Computed values

DFT (r2SCAN) predicts that intermetallic Sc6CuAuIn4 (I4/mmm) has a volume of 21.0 Å³/atom.
Experiment gives VO2 (P21/c) a volume of 9.84 Å³/atom (diffraction). LDA+U gives vanadium dioxide (Fm-3m) a volume of 8.6 Å³/atom.
hybrid DFT (HSE06) predicts that Mo3Ta3Ge2Si (P-62m) has a volume of 15.5 Å³/atom.
PET-OMat-S (machine-learned potential) predicts that NiRu3Co4 (C222) has a volume of 11.9 Å³/atom.
Measurements on Ni2La (Fd-3m) find a volume of 16.80 Å³/atom (diffraction). DFT (r2SCAN) predicts that cubic Laves phase Ni2La has a volume of 16.3 Å³/atom.
In the lab, Ca2SnO4 (Pbam) shows a volume of 13.02 Å³/atom (diffraction). DFT (r2SCAN) gives calcium orthostannate (Imma) a volume of 14.6 Å³/atom.
In the lab, RbLiBr2 (Cmcm) shows a volume of 31.56 Å³/atom (diffraction). PET-MAD-S 1.6 (machine-learned potential) predicts that the rubidium lithium bromide RbLiBr2 (P4/nmm) has a volume of 31.0 Å³/atom.
DFT-PBEsol gives Sn3ZnSe4 (Amm2) a volume of 25.1 Å³/atom.